DFT results

## stannite Cu2ZnGeSe4 (I-42m)
BLYP results
formation energy from the elements: -0.40 eV per atom

## avicennite (thallium(III) oxide)
r²SCAN+D3 results
unit cell dimension a: 10.575 Å
lab value: a = 10.59 Å (D5_3 (bixbyite type), diffraction)

## K2EuSiSe5 (P21/c)
PBEsol results
formation energy from the elements: -1.10 eV per atom

## UO2 (Fm-3m)
r²SCAN+rVV10 results
theoretical VBM–CBM gap: 0.39 eV
lab value: band gap 2.0 eV (fluorite)

## B1 rubidium iodide
PBEsol results
V/N: 48.5 A^3/atom
lab value: volume 49.21 Å³/atom (diffraction)

## mullite-type Bi2Fe4O9
BEEF-vdW results
unit cell dimension a: 8.098 Å
b-axis length: 8.648 Å
length of lattice vector c: 6.106 Å
lab value: a = 7.905, b = 8.428, c = 6.005 Å (diffraction, on the paper's own axes)

## CsMnBr3 (cesium manganese bromide) (P63/mmc, #194)
rev-vdW-DF2 results
Mn spin moment: 4.33 μB
lab value: ordered moment 3.5 μB (CsNiCl3 type, for Mn, 4.5 K)

## alpha-cadmium phosphide
vdW-DF2 results
theoretical VBM–CBM gap: 0.00 eV
lab value: band gap 0.5 eV

## MnPd (Pm-3m)
LAK results
Mn spin moment: 4.25 μB
lab value: MnPd (P4/mmm): ordered moment 4.4 μB (for Mn, neutron diffraction)

## CsCuZrS3 (Cmcm, #63)
r²SCAN+D4 results
unit cell dimension a: 3.773 Å
b-axis length: 15.409 Å
length of lattice vector c: 9.830 Å
lab value: a = 3.781 Å (single crystal, 293 K, single-crystal X-ray diffraction, on the paper's own axes)

## alpha-cesium chloride (Pm-3m, #221)
PBE results
remark: without LO-TO splitting
top zone-centre optical mode: 74 cm-1
lab value: CsCl (Pm-3m): highest zone-centre phonon 101 cm⁻¹ (film, far-infrared transmission)

## Ba5Nb4O15 (P-3m1, #164)
HSE06 results
theoretical smallest direct gap: 4.26 eV
lab value: smallest direct gap 3.9 eV (powder, diffuse reflectance)

## CeRu4P12 (Im-3)
HSEsol results
theoretical VBM–CBM gap: 0.39 eV
lab value: optical gap 0.2 eV (filled skutterudite, optical)

## Ti2Ag (I4/mmm, #139)
LDA results
formation energy from the elements: -0.08 eV per atom
lab value: formation enthalpy -6.901 kJ/mol (powder, direct synthesis calorimetry)

## spherocobaltite (cobalt carbonate)
RPBE results
isotropic shear modulus: 42.9 GPa
orientation-averaged Young's modulus: 112 GPa
isotropic Poisson's ratio: 0.309
C11: 191 GPa
C12: 92.3 GPa
C13: 55.3 GPa

## orthorhombic yttrium orthoferrite (Pnma, #62)
revPBE results
top Γ-point phonon frequency ν_max with the long-range dipole-dipole (LO-TO) correction: 544 cm-1